Within GGA-PBE, tungsten chromium oxide (WCrO6) [P4/mmm, No. 123] is found to have a volume of 13 Å³ per atom.
Within PET-OMAD-S (machine-learned potential), wurtzite CdSe [P63mc, No. 186] (biaxial ε∥ = +2.4%, (0001) plane) is found to have a volume of 29 Å³ per atom. In experiments on unstrained CdSe (P63mc), the volume is 28.05 Å³/atom (diffraction).
hafnium tungsten nitride (HfWN2) [P-6m2, No. 187] was studied in PET-OMat-S (machine-learned potential), where its volume equals 11 Å³ per atom.
NiSi2 [Fm-3m] was studied in PET-MAD-S 1.6 (machine-learned potential), where its volume equals 13 Å³ per atom. Experimentally, it has a volume of 13.17 Å³/atom (diffraction).
Within PET-MAD-S 1.6 (machine-learned potential), potassium scandium silver telluride (KSc2AgTe4) [P2/m, No. 10] is found to have a volume of 30 Å³ per atom.
Within optB88-vdW, intermetallic Ca3La3Sn2 [Pmmm, No. 47] (biaxial ε∥ = -1.5%, (001) plane) is found to have a volume of 32 Å³ per atom.
Within r2SCAN+rVV10, ZrSi3C2Ge2 [P3m1, No. 156] is found to have a volume of 15 Å³ per atom.
SiO2 [Fd-3m, No. 227] was studied in GGA-PBEsol, where its volume equals 17 Å³ per atom. As measured, it has a volume of 15.04 Å³/atom (diffraction).